HfSnCl6 in P-31c
functional: HSE06
computed smallest direct gap: 4.21 eV
computed SOC-corrected band gap: 4.09 eV
computed direct band gap with SOC: 4.13 eV

BiScSe3 in P2_1/m
functional: HSE06
computed smallest direct gap: 1.90 eV
computed SOC-corrected band gap: 0.84 eV
computed direct band gap with SOC: 1.18 eV

Fe6O5F7 in P1
functional: HSE06
computed smallest direct gap: 1.80 eV

EuMgNiH4 in P2_13
functional: HSE06
computed smallest direct gap: 2.37 eV

Cs2Li2PuS4 in C2/m
functional: HSE06
computed smallest direct gap: 2.09 eV

AgAlTeSe in I2_12_12_1
functional: GW (G0W0 from r²SCAN)
computed smallest direct gap: 2.35 eV
VBM quasiparticle weight Z: 0.77
quasi-particle pole strength at the conduction band bottom: 0.80
computed SOC-corrected band gap: 2.22 eV
computed direct band gap with SOC: 2.22 eV

K4SnCl6 in R-3c
functional: r²SCAN+rVV10
computed smallest direct gap: 4.01 eV
computed SOC-corrected band gap: 3.77 eV

C18H15NO5 in Cc
functional: HSE06
computed smallest direct gap: 4.12 eV
computed SOC-corrected band gap: 4.12 eV

NaLiHgBr4 in Imma
functional: HSE06
computed smallest direct gap: 2.91 eV
computed SOC-corrected band gap: 2.76 eV
computed direct band gap with SOC: 2.76 eV

KScS2 in P6_3/mmc
functional: HSE06
computed smallest direct gap: 3.70 eV
computed SOC-corrected band gap: 2.82 eV

YZnAsO in R-3m
functional: r2SCAN
computed smallest direct gap: 1.20 eV
experiment: YZnAsO (P4/nmm): band gap = 1.9 eV (optical)

Bi3ScO6 in R-3
functional: GW (G0W0 from r²SCAN)
computed smallest direct gap: 3.88 eV
VBM quasiparticle weight Z: 0.76
quasi-particle pole strength at the conduction band bottom: 0.81
computed SOC-corrected band gap: 3.48 eV
computed direct band gap with SOC: 3.61 eV

In2HfTeO8 in Cmmm
functional: r2SCAN
computed smallest direct gap: 1.96 eV
computed SOC-corrected band gap: 1.97 eV

C18H15FN2O2 in P-1
functional: HSE06
computed smallest direct gap: 3.93 eV
computed SOC-corrected band gap: 3.84 eV

LaCuO3 in Pbcm
functional: HSE06
computed smallest direct gap: 2.63 eV
computed SOC-corrected band gap: 2.37 eV

CuFeV2O7 in C2
functional: HSE06
computed smallest direct gap: 1.39 eV

C18H13Br2Cl in C2
functional: HSE06
computed smallest direct gap: 3.83 eV
computed SOC-corrected band gap: 3.63 eV

RbEuGeS4 in P2_1
functional: HSE06
computed smallest direct gap: 0.88 eV

AgCdAlTe3 in Cm
functional: HSE06
computed smallest direct gap: 1.34 eV
computed SOC-corrected band gap: 1.21 eV
computed direct band gap with SOC: 1.21 eV

HfHTeCl in R3m
functional: HSE06
computed smallest direct gap: 2.54 eV
computed SOC-corrected band gap: 2.03 eV
computed direct band gap with SOC: 2.36 eV

InSnF3 in P21/m
functional: HSE06
computed smallest direct gap: 2.54 eV
computed SOC-corrected band gap: 2.18 eV
computed direct band gap with SOC: 2.52 eV

Rb2WOCl5 in I4mm
functional: r²SCAN+U+rVV10
computed smallest direct gap: 2.99 eV
computed SOC-corrected band gap: 2.89 eV

Zn7(SO4)2(OH)10 in P-1
functional: HSE06
computed smallest direct gap: 5.19 eV
computed SOC-corrected band gap: 5.14 eV

Ti3GeO8 in C222
functional: HSE06
computed smallest direct gap: 3.96 eV
computed SOC-corrected band gap: 3.96 eV